AgAlO2 (P63/mmc), +6.75% shear strain between [0001] and [11-20] | PBEsol (remark: doubtful: two programs disagree under PBEsol) | directionally averaged hole effective mass (harmonic mean): 3.259 m₀
Ba2Mo2NO5 (P4/mmm) | PBEsol | volume per atom: 13 Å³ per atom
Ti4CuAl5 intermetallic (P4/mmm) | MS1 | mean density of states in a window of roughly ±0.2 eV centred on EF: 0.638 states/eV per atom
nickel antimonide (Ni3Sb2) (Ibam), under biaxial strain of +2% in the (001) plane, other dimensions fixed | HSE06 | mean density of states in a window of roughly ±0.2 eV centred on EF: 0.336 states/eV per atom | E(ε) − E(0): 9.885 meV per atom | mean in-plane normal stress in the tension-positive convention: 4.819 GPa
barium uranium chromium oxide (Ba2UCrO6) (Fm-3m) | TPSSh | total magnetic moment per atom: 0.4 Bohr magnetons per atom
ZnCoS2 (P-4m2) | vdW-DF2 | largest local spin magnetic moment μ_spin: 2.019 Bohr magnetons
Mn3Co2Pt3Ni4 (P2/m), +3.38% shear strain between [100] and [010] | vdW-DF2 | mean density of states in a window of roughly ±0.4 eV centred on EF: 1.197 states/eV per atom | spin polarisation in the vicinity of the Fermi level: 1.93 % | largest local spin magnetic moment μ_spin: 3.258 Bohr magnetons
stannite Cu2HgSnS4, under 8 GPa pressure | GW (G0W0@HSE06) | calculated lowest direct band-gap energy E_dir: 0.604 eV | median photon energy hν for optical transitions: 4.729 eV; vs experiment: Cu2HgSnS4 (I-42m) at ambient pressure: band gap = 0.9 eV (powder, diffuse reflectance)
niobium indium nitride (Nb3InN) (Cmcm) | PBEsol | B0: 179 GPa
MnCuCo4Sn2 intermetallic (P4/mmm), +1.5% (001) biaxial strain | LDA | mean density of states in a window of roughly ±0.4 eV centred on EF: 1.001 states/eV per atom | spin polarisation in the vicinity of the Fermi level: -3.60 % | largest local spin magnetic moment μ_spin: 2.882 Bohr magnetons
RbMgCuTe2 (I-4m2) | r²SCAN (remark: doubtful) | directionally averaged hole effective mass (harmonic mean): 0.605 m₀
V4WIr5 (P4/mmm) | TPSS | mean density of states in a window of roughly ±0.2 eV centred on EF: 0.972 states/eV per atom
Mo2FePt9 intermetallic (P4/mmm), lattice fixed to that of Cr2FePt9 | r²SCAN | transverse wave speed cT in a polycrystalline solid: 2.306 km/s | θD from elastic constants: 314.6 K
chromium gallium carbide MAX phase (P63/mmc), +2% strain applied along the [0001] axis | TM | mean density of states in a window of roughly ±0.2 eV centred on EF: 0.768 states/eV per atom | E(ε) − E(0): 3.722 meV per atom | axial stress under uniaxial loading (tensile positive): 5.510 GPa
CdPbSeTe (P4/nmm), under 3 GPa pressure | PBEsol (remark: doubtful) | R(589 nm): 58.74 % | real part of the complex refractive index at 589 nm: 5.153 | extinction coefficient k at 589 nm: 3.478
Co2B (I4/mcm), +2.4% biaxial strain in the (001) plane, other dimensions held | LDA | E(ε) − E(0): 21.82 meV per atom | mean in-plane normal stress in the tension-positive convention: 16.40 GPa
VNbFe4 intermetallic (F-43m) | SevenNet-0 (machine-learned potential) (remark: without LO-TO splitting) | highest-frequency Γ mode without LO–TO splitting: 330 1/cm
Si3CO8 (C2) | r²SCAN+D3(BJ) (remark: doubtful) | directionally averaged hole effective mass (harmonic mean): 5.071 m₀
iridium platinum nickel silicide (IrPtNi2Si5) (Imm2) | N12 | E_f: -0.5 eV/atom
niobium phosphide (Nb4P5) (I4/m) | rSCAN | mean density of states in a window of roughly ±0.2 eV centred on EF: 0.520 states/eV per atom
PbMoF6 (P312) | r²SCAN | total magnetic moment per atom: 0.2 Bohr magnetons per atom
AgCuHgSnTe4 (I-4) | PBEsol0 | calculated band gap: 0.8 eV
Rh2AgCu3 intermetallic (P4/mmm) | r²SCAN | elastic modulus C13: 160.9 GPa | elastic modulus C33: 180.4 GPa | elastic modulus C44: 94.05 GPa | largest local spin magnetic moment μ_spin: 0.732 Bohr magnetons | VRH Poisson's ratio: 0.365 | longitudinal wave velocity of the polycrystalline aggregate: 4.791 km/s
W2Pt3 (P3m1), at 12 GPa | PBEsol | calculated band gap: 0.0 eV